First-principles data

ScSnO2 (R-3m, #166), neutral V_Sn, 28-atom cell by HSE06 => N(E) within ~0.4 eV of E_F 0.079 states/eV per atom
ordered Zr0.5Ti0.5Te2 (P2/m, #10) by v2-sregTM => N(E) within ~0.4 eV of E_F 0.428 states/eV per atom
MoP2 (Cmc21) by HSE06 => N(E) within ~0.4 eV of E_F 0.123 states/eV per atom
Hf2TiSi2 (P4/mbm), neutral Ti-on-Hf antisite, 30-atom cell by HSE06 => N(E) within ~0.4 eV of E_F 0.562 states/eV per atom
HfZr3NbN5 (Cm, #8) by OFR2 => N(E) within ~0.4 eV of E_F 0.341 states/eV per atom
ordered Hf0.5Ti1.5Ga (Pmc2_1, #26) by LAK => N(E) within ~0.4 eV of E_F 0.928 states/eV per atom
MoNi5 (F-43m, #216), substitutional vanadium on the Mo site, 12.5% V by HSE06 => N(E) within ~0.4 eV of E_F 0.592 states/eV per atom
Sc3Pd12Al (P4/mmm, #123) by PBEsol => N(E) within ~0.4 eV of E_F 0.697 states/eV per atom
Hf3ZrO (R-3m, #166) by BEEF-vdW => N(E) within ~0.4 eV of E_F 0.766 states/eV per atom
Mg5Pt6Al (Immm, #71) by LDA => N(E) within ~0.4 eV of E_F 0.230 states/eV per atom
Ti5TaAl6 (Cmmm, #65), neutral V_Ti (next to 8 Al, 1 Ta and 3 Ti), 36-atom cell by HSE06 => N(E) within ~0.4 eV of E_F 0.546 states/eV per atom
SrRuCuO5 (C2/c), neutral Sr vacancy, 32-atom cell by r²SCAN => N(E) within ~0.4 eV of E_F 0.571 states/eV per atom
RbAgBr3 (I4/m), neutral O interstitial, 30-atom cell by HSE06 => N(E) within ~0.4 eV of E_F 0.199 states/eV per atom
La6Al2NO (Fm-3m, #225), Fe_Al, 1 in 8 by PBEsol => N(E) within ~0.4 eV of E_F 0.734 states/eV per atom, DOS spin polarization near E_F -10.78 %, maximum atom-resolved spin moment 3.060 μ_B
Hf6IrSb2 (P31m), neutral Hf vacancy (14-fold site), 27-atom cell by r2SCAN+D3(BJ) => N(E) within ~0.4 eV of E_F 0.620 states/eV per atom
Hf3Fe2Ni (P4/mmm, #123), neutral V_Hf (next to 8 Fe), 24-atom cell by PBEsol => N(E) within ~0.4 eV of E_F 0.742 states/eV per atom
PtPdF5 (C2/c, #15), neutral Cu_i, 28-atom cell by r²SCAN (remark: doubtful) => N(E) within ~0.4 eV of E_F 0.263 states/eV per atom, DOS spin polarization near E_F -35.36 %, net spin magnetic moment per cell 3 μ_B, maximum atom-resolved spin moment 1.441 μ_B
YMn2Ge2 (I4/mmm, #139) by optB88-vdW => N(E) within ~0.4 eV of E_F 0.764 states/eV per atom, DOS spin polarization near E_F -17.13 %, maximum atom-resolved spin moment 2.376 μ_B [measured: ordered moment = 2.23 μB (for Mn, 2 K, neutron powder diffraction)]
CdSn2Te3 (I4/mmm, #139), neutral Te_Sn, 30-atom cell by LDA => N(E) within ~0.4 eV of E_F 0.265 states/eV per atom
Cu3Si (Pmmn), Ni substituting for Cu (site 1 of 2), 1 in 24 by PBEsol => N(E) within ~0.4 eV of E_F 0.276 states/eV per atom
La8Ge5Sb (I-4, #82), neutral V_La (9-fold site), 28-atom cell by PBEsol (remark: doubtful) => N(E) within ~0.4 eV of E_F 0.655 states/eV per atom
ThCd2 (P6/mmm, #191) by HSE06 => N(E) within ~0.4 eV of E_F 0.640 states/eV per atom
Y3Co2Al9 (Immm), neutral C interstitial, 28-atom cell by PBEsol => N(E) within ~0.4 eV of E_F 0.363 states/eV per atom
Pt2Cu2Al (R-3m, #166), neutral Cu_Al, 35-atom cell by PBEsol => N(E) within ~0.4 eV of E_F 0.568 states/eV per atom